Simulation summary

When BScN2 in P-4m2 is calculated with PBEsol, the direction-averaged hole mass mh (harmonic mean) is 1.287 m0. When Sn3Ge3Si4 in Imm2, No. 44 (+1.2% biaxial strain in the (100) plane) is calculated with PBE, the strain energy Es is 2.788 meV atom⁻¹ and the average in-plane stress (tensile positive) is 1.456 GPa. We ran PET-MAD-S 1.6 (machine-learned potential) on B12PbGe in P4/mmm, No. 123 (remark: without LO-TO splitting) and found that its highest Γ-point phonon frequency is 1299 cm^-1. We ran vdW-DF on FeCoNi2 in Pmm2 and found that its N(E) within ~0.4 eV of EF is 0.869 states/eV per atom, its spin polarisation in the vicinity of the Fermi level is -57.78 % and its maximum local spin moment is 2.904 Bohr magnetons. When Li4SnSiP4 in Amm2, No. 38 (at 3 GPa) is calculated with PBEsol, the calculated band-gap energy is 0.0 eV. We ran HSE06 on Mn3PtN in P-4m2, No. 115 and found that its calculated band-gap energy is 0.0 eV. We ran SevenNet-l3i5 (machine-learned potential) on HfSi5N8 in Pm and found that its bulk modulus B0 is 199 GPa. When NiPtTe2 in P-3m1 (on the lattice of PdPtTe2) is calculated with PBE, the mean NN distance is 2.815 Å and the average Ni-site bond length (8 nearest neighbors) is 2.815 Å. We ran LDA on Sb2Te3 in R-3m and found that its volume per atom is 31 A^3/atom. In experiments on Sb2Te3 (R-3m), the volume is 31.97 Å³/atom (302 K, diffraction). We ran PBEsol on wurtzite gallium phosphide (-0.5% uniaxial strain along [11-20]) and found that its static dielectric constant κ is 12. In the lab, unstrained GaP (F-43m) shows a static permittivity of 11 (298 K). When Ag2CuSn in P21/m (-2.4% biaxial strain in the (001) plane) is calculated with PBE, the average in-plane stress (tensile positive) is -1.359 GPa. We ran PBE on orthorhombic tridymite (SiO2) in C2221 (remark: doubtful) and found that its direction-averaged hole mass mh (harmonic mean) is 2.341 m0. When CdFeF4 in I4/mcm is calculated with r2SCAN, the maximum local spin moment is 3.710 Bohr magnetons. When YTlBr4 in Cmmm, No. 65 (+0.75% uniaxial strain along [001]) is calculated with PET-OMAD-S (machine-learned potential), the strain energy Es is 0.164 meV atom⁻¹ and the longitudinal stress in uniaxial tension (+) or compression (−) is 0.184 GPa. When TiPt2NiSi4 in Pm, No. 6 (-1% biaxial strain in the (010) plane) is calculated with PBEsol, the longest Ni–neighbour distance in the first coordination sphere is 2.474 Å and the strain component in the direction normal to (010) is 1.391 %. When YFe3AlSi in P63/mmc, No. 194 is calculated with MACE-MPA-0 (machine-learned potential), the elastic stiffness c44 is 91.20 GPa.